Calculated properties

Cd3SeTe2 (space group P3m1, No. 156) | GW (G0W0@LDA) | calculated E_gap 0.95 eV
Ca2HfZrO6 (space group P4/mmm) | GGA-PBEsol (remark: doubtful) | hole eff. mass (directional harmonic avg.) 1.261 mₑ
ordered InP0.5As0.25Sb0.25 (space group Pm, No. 6), +1.5% uniaxial strain along [001] | r²SCAN | calculated E_gap 0.00 eV
strontium aluminum tantalate (space group C2/m, No. 12), -1.5% uniaxial strain along [010] | GGA-PBEsol | atomic volume 11.7 Å3/atom
ordered In0.25Al0.75Sb0.5As0.5 (space group Amm2, No. 38), on the lattice of GaAl3Sb2As2 | GGA-PBEsol | mean NN distance 2.516 Å | ⟨d⟩ from the In site to its 4 NNs 2.652 Å
niobium molybdenum selenide (NbMoSe4) (space group Cm, No. 8), -1.5% uniaxial strain along [100] | rev-vdW-DF2 | density of electronic states g(E) within roughly 0.2 eV on either side of the Fermi level 0.615 states/eV per atom | strain energy per atom 1.019 meV/atom | uniaxial stress (+ tensile, − compressive) -0.936 GPa
Fe7Ni (space group C2/m), -2% biaxial strain in the (001) plane | GGA-PBE | magnetization M 1.99 Bohr magnetons per atom
zirconium niobium vanadium nitride (ZrNb2V3N6) (space group P3m1, No. 156), +2% uniaxial strain along [0001], other dimensions held | PET-OMAD-S (machine-learned potential) | strain energy per atom 6.715 meV/atom | uniaxial stress (+ tensile, − compressive) 11.14 GPa
Mg14SiBi (space group Amm2, No. 38), +1.5% biaxial strain in the (001) plane | GGA-PBE | atomic volume 23.2 Å3/atom
titanium tantalum aluminum carbide (TiTa8AlC6) (space group P-6m2, No. 187) | RPBE | magnetization M 0.04 Bohr magnetons per atom
Cu3NiSb3As5 (space group Pm) | PET-OMat-S (machine-learned potential) | bulk modulus 85 GPa
Ni3Sn2Bi2 intermetallic (space group Cm, No. 8) | LDA (remark: doubtful: it includes the strain energy of another functional's geometry) | formation enthalpy -0.14 eV atom⁻¹
cesium yttrium cadmium selenide (CsYCdSe3) (space group Cmcm, No. 63) | LDA | atomic volume 28.7 Å3/atom; vs lab value: volume = 30.91 Å³/atom (153 K, diffraction)
gallium aluminum tin oxide (Ga2Al2SnO8) (space group C2/m, No. 12) | MACE-MPA-0 (machine-learned potential) (remark: without LO-TO splitting) | highest Γ-point phonon frequency 783 1/cm
ordered ZnS0.5Se0.5 (space group P3m1, No. 156), +1.5% uniaxial strain along [11-20] | rSCAN | strain energy per atom 1.137 meV/atom | uniaxial stress (+ tensile, − compressive) 1.314 GPa
scandium(III) selenide (space group R-3m, No. 166) | LDA | elastic constant C13 13.73 GPa | elastic constant C33 50.25 GPa | elastic constant C44 11.52 GPa | Hill-averaged Poisson ratio 0.251